DFT results

Formula, Symmetry, Case, Theory, Remark, Result, experiment
C₁₂H₁₆NiO₂S₈, P1̄, P = 2 GPa, rVV10, without LO-TO splitting, ω_max(Γ) 3055 cm⁻¹, -
SiSTe, P2/m, -, r2SCAN+SOC, -, electronic density of states near the Fermi level (within about 0.2 eV) 0.150 states/eV per atom, -
Mg2Si, Pnma, -1.6% uniaxial strain along [001], GGA-PBEsol, -, electronic density of states near the Fermi level (within about 0.4 eV) 0.214 states/eV per atom; E_strained − E_unstrained 1.637 meV/atom; σ_uniaxial (tensile > 0) -1.838 GPa, -
Cu₂SnS₂Te, Imm2, -, r2SCAN meta-GGA, -, "Hill shear modulus 26.58 GPa; aggregate Young's modulus Y (VRH) 70.05 GPa; VRH Poisson's ratio 0.318; speed of sound (longitudinal, polycrystalline) 4.308 km/s; transverse sound velocity vt of the polycrystalline aggregate 2.226 km/s; θD from the mean sound velocity 262.5 K", -
C₃H₉BrSn, P2₁/m, -, r2SCAN+D3(BJ), -, average electron effective mass 0.57 m_e, -
intermetallic Au₃Ag₄Co₂In₃, P3m1, -, r2SCAN meta-GGA, -, volume 17.8 A^3/atom, -
C₁₆H₁₀ZnN₄O₂, P1̄, P = 2 GPa, vdW-DF3-opt2, doubtful, average electron effective mass 5.98 m_e, -
C4H6I2N2Zn, Cmcm, at 8 GPa, HSE06+D3(BJ), -, theoretical band gap 3.98 eV, -
SbNi₂GaO₆, R3, -, r2SCAN meta-GGA, -, Hill shear modulus 93.62 GPa; aggregate Young's modulus Y (VRH) 243.7 GPa; elastic tensor component C11 344.3 GPa; elastic tensor component C12 154.2 GPa; elastic tensor component C13 136.3 GPa, -
antiferrodistortive SrTiO₃, -, P = 3 GPa, DD-r2SCANH, -, theoretical lowest direct bandgap 3.671 eV, "SrTiO3 (perovskite, I4/mcm) at ambient pressure: band gap = 3.26 eV (single crystal, 3 K, optical absorption)"
tin indium scandium telluride (SnInScTe₄), -, nanosheet, DFT-LDA, doubtful, work function Φ 4.93 eV, -
BiSbSe₃, Cm, -, r2SCAN meta-GGA, -, crystallographic density Dx 6.086 g/cm^3; average nearest-neighbor distance 2.774 Å; lattice constant a 14.27 Å; lattice parameter b 8.192 Å; lattice parameter c 11.92 Å; angle β between the conventional lattice vectors a and c 117.2 deg, -